First-principles data

Mg₃GeN in Pm-3m, cubic by r2SCAN -> inverse volume compressibility 86.9 GPa
ZrGaAl6 in Cmmm by r2SCAN -> inverse volume compressibility 91.7 GPa
Sr5As2OSe in Cmc21 by r2SCAN+rVV10 -> inverse volume compressibility 38.7 GPa
Ti₄LaS₈ in R-3m, rhombohedral by r2SCAN -> inverse volume compressibility 58.6 GPa
In₃RbS₅ in P2/m, monoclinic by r2SCAN+rVV10 -> inverse volume compressibility 42.4 GPa
Bi2O3 in Pbcn by r2SCAN+rVV10 -> inverse volume compressibility 38.2 GPa [experimental value: Bi2O3 (alpha, monoclinic, P21/c): bulk modulus = 85.4 GPa (powder, 300 K, high-pressure synchrotron XRD)]
Co₆Ca₂P₅ in I4/mmm, tetragonal by r2SCAN -> inverse volume compressibility 100 GPa
BaHfTe3 in Pnma by r2SCAN+rVV10 -> inverse volume compressibility 38.7 GPa